Calculations on ReLuN2 (I-42d) with r2SCAN meta-GGA yield an average volume per atom of 12.7 Å³ per atom. With r2SCAN+rVV10, we obtain for Ac3O4 (I-43d) an average volume per atom of 17.0 Å³ per atom. With r2SCAN meta-GGA, we obtain for LaPd3Au9 (C2/m) an average volume per atom of 18.6 Å³ per atom. With r2SCAN meta-GGA, we obtain for Al4Ga4Fe16MnV7 (I4/mmm) an average volume per atom of 11.3 Å³ per atom. With r2SCAN+rVV10, we obtain for Li2RbI3 (Imm2) an average volume per atom of 35.3 Å³ per atom. Calculations on Sr2SiO4 (Pnma) with r2SCAN meta-GGA yield an average volume per atom of 16.0 Å³ per atom. Calculations on RuBiO4 (P2_1/c) with r2SCAN+U yield an average volume per atom of 12.7 Å³ per atom. With r2SCANh, we obtain for MoNO2F5 (P1) an average volume per atom of 14.6 Å³ per atom. With DFT (PBEsol), we obtain for Zr4B4BiS (P-6m2) an average volume per atom of 14.0 Å³ per atom. Calculations on Cs3P3O2F16 (P-1) with r2SCANh yield an average volume per atom of 16.3 Å³ per atom. With r2SCAN meta-GGA, we obtain for NbTiN2 (P4/mmm) an average volume per atom of 10.2 Å³ per atom. With r2SCAN meta-GGA, we obtain for Al2Sc6N (Fm-3m) an average volume per atom of 19.4 Å³ per atom. Calculations on Ta6HfTeO20 (P-4m2) with HSE06 hybrid DFT yield an average volume per atom of 13.7 Å³ per atom. With r2SCAN+D4, we obtain for ordered Ga0.5Al0.5Te0.5Se0.5 (P6_3mc) an average volume per atom of 27.8 Å³ per atom. With r2SCAN meta-GGA, we obtain for V3Hg2Sr2KO12 (I4_1/acd) an average volume per atom of 14.5 Å³ per atom. Calculations on VO5P (P4/nmm) with r2SCAN meta-GGA yield an average volume per atom of 11.8 Å³ per atom. In the lab, VO5P (Pnma) shows a volume of 11.87 Å³/atom (diffraction). With r2SCAN meta-GGA, we obtain for Ti2GaNi4Li5O12 (C2) an average volume per atom of 8.7 Å³ per atom. With DFT (PBEsol), we obtain for Ru4Sn6ThTe6 (R-3) an average volume per atom of 23.8 Å³ per atom. With r2SCAN meta-GGA, we obtain for Tl2Sb2O9P2 (P2_12_12) an average volume per atom of 17.9 Å³ per atom. With rev-vdW-DF2, we obtain for Y2Te3 (C2/m) an average volume per atom of 34.4 Å³ per atom. Calculations on Sn2ZrO6 (P-31m) with r2SCAN meta-GGA yield an average volume per atom of 12.2 Å³ per atom. With HSE06 hybrid DFT, we obtain for Ta2O3Br3 (Pmmm) an average volume per atom of 26.3 Å³ per atom. With r2SCAN meta-GGA, we obtain for ordered Hf0.5Ti0.5Ru (Fm-3m) an average volume per atom of 15.7 Å³ per atom. With HSE06 hybrid DFT, we obtain for Ge(BO3)Cl (P213) an average volume per atom of 20.9 Å³ per atom. Calculations on ReW2C3 (R32) with r2SCAN meta-GGA yield an average volume per atom of 10.2 Å³ per atom. Calculations on CdBiO2F (Pnma) with r2SCAN+rVV10 yield an average volume per atom of 16.1 Å³ per atom. Calculations on Na2BeSe2 (Ibam) with r2SCAN+rVV10 yield an average volume per atom of 20.7 Å³ per atom. With r2SCAN meta-GGA, we obtain for Nb2Ti2PbBa2TlO12 (P-4m2) an average volume per atom of 13.0 Å³ per atom. With r2SCAN meta-GGA, we obtain for CsSbO3 (Fd-3m) an average volume per atom of 16.0 Å³ per atom. Calculations on Be5O4F2 (Amm2) with r2SCAN meta-GGA yield an average volume per atom of 7.8 Å³ per atom. Calculations on Sc2O3 (Pna21) with r2SCAN meta-GGA yield an average volume per atom of 12.3 Å³ per atom. As measured, Sc2O3 (Ia-3) has a volume of 11.89 Å³/atom (296 K, diffraction). With r2SCAN+rVV10, we obtain for NaLaSnTe3 (Imm2) an average volume per atom of 33.6 Å³ per atom.